{"compound": "CaPd2InGa", "system": "(100) film, approximately 9 Å thick, indexed in the ordered unit cell, with Si on the outermost Ga sites", "method": "r2SCAN meta-GGA", "calculated VBM–CBM gap [eV]": 0.00}
{"compound": "strontium selenite", "space_group": "#11", "system": "(001) facet, 18.7 Å thick film", "method": "PBEsol+D3(BJ)", "calculated VBM–CBM gap [eV]": 3.77}
{"compound": "GaBi2", "space_group": "I4/mmm", "method": "HSE12s", "calculated VBM–CBM gap [eV]": 0.00}
{"compound": "Nb2C", "system": "(010) film, about 8 Å thick, with Zr for the outermost Nb", "method": "rev-vdW-DF2", "calculated VBM–CBM gap [eV]": 0.00}
{"compound": "NbV5", "space_group": "#164", "system": "(10-10) facet, 11.1 Å thick film", "method": "SOGGA", "calculated VBM–CBM gap [eV]": 0.00}
{"compound": "YbPt3", "space_group": "Pm-3m", "system": "(111) surface, 4.7 Å film", "method": "SOGGA", "remark": "4f levels left out", "calculated VBM–CBM gap [eV]": 0.00}
{"compound": "sudovikovite (platinum(IV) selenide)", "method": "rev-vdW-DF2", "calculated VBM–CBM gap [eV]": 0.00, "expt.": "PtSe2 (1T, P-3m1): band gap = 0.62 eV (film, bilayer, scanning tunneling spectroscopy)"}
{"compound": "Co2SnGe", "space_group": "#14", "system": "(001) facet, 10.7 Å thick film", "method": "HISS", "calculated VBM–CBM gap [eV]": 0.00}
{"compound": "Nb2WMo", "system": "(110) film, thickness ≈ 9 Å, Cu substituted for the outermost Mo", "method": "DFT (PBEsol)", "calculated VBM–CBM gap [eV]": 0.00}
{"compound": "distrontium stannate", "space_group": "#64", "method": "HSE06 hybrid DFT", "calculated VBM–CBM gap [eV]": 4.61, "expt.": "optical gap = 4.6 eV (roughly, at an unstated temperature, by optical absorption)"}
{"compound": "Ru2AgCu3", "space_group": "#38", "system": "(010) facet, 6.3 Å thick film", "method": "HSE06 hybrid DFT", "calculated VBM–CBM gap [eV]": 0.00}
{"compound": "ZrIrAl2", "space_group": "Cmcm", "method": "r2SCAN meta-GGA", "calculated VBM–CBM gap [eV]": 0.00}
{"compound": "Zr3CoAl3Sn2", "space_group": "#189", "system": "(10-10) facet, 6.0 Å thick film", "method": "HSE06 hybrid DFT", "calculated VBM–CBM gap [eV]": 0.00}
{"compound": "BeHg4S2Se3", "space_group": "#44", "method": "r2SCAN50", "calculated VBM–CBM gap [eV]": 2.65}
{"compound": "HfZr3Se4H8", "space_group": "#160", "method": "evGW0@r2SCAN", "calculated VBM–CBM gap [eV]": 1.25}
{"compound": "BaMnFeP2", "system": "(100) film, thickness ≈ 8 Å, Co substituted for the outermost Mn", "method": "PBEsol+DMFT", "calculated VBM–CBM gap [eV]": 0.00}
{"compound": "SrMg3La2", "space_group": "#123", "system": "(110) facet, 8.4 Å thick film", "method": "DFT (PBEsol)", "calculated VBM–CBM gap [eV]": 0.00}
{"compound": "NiPtO4", "space_group": "#10", "method": "HSE12", "calculated VBM–CBM gap [eV]": 2.07}
{"compound": "Ca4N2BrI", "space_group": "#166", "method": "HSE06 hybrid DFT", "calculated VBM–CBM gap [eV]": 3.42}
{"compound": "YCuS2", "space_group": "#19", "system": "(001) facet, 6.2 Å thick film", "method": "HSE06 hybrid DFT", "calculated VBM–CBM gap [eV]": 2.55}
{"compound": "Nb2CoSi2", "space_group": "#12", "system": "(100) facet, 8.4 Å thick film", "method": "HSE06 hybrid DFT", "calculated VBM–CBM gap [eV]": 0.00}
{"compound": "Ag2ClBr", "space_group": "#42", "method": "DFT (PBEsol)", "calculated VBM–CBM gap [eV]": 1.20}
{"compound": "In2HfCl2Br4", "space_group": "#12", "system": "(001) facet, 11.9 Å thick film", "method": "HSE06 hybrid DFT", "calculated VBM–CBM gap [eV]": 3.75}
{"compound": "CaPdIn2", "system": "(001) film, thickness t ≈ 8 Å", "method": "HSE06 hybrid DFT", "calculated VBM–CBM gap [eV]": 0.00}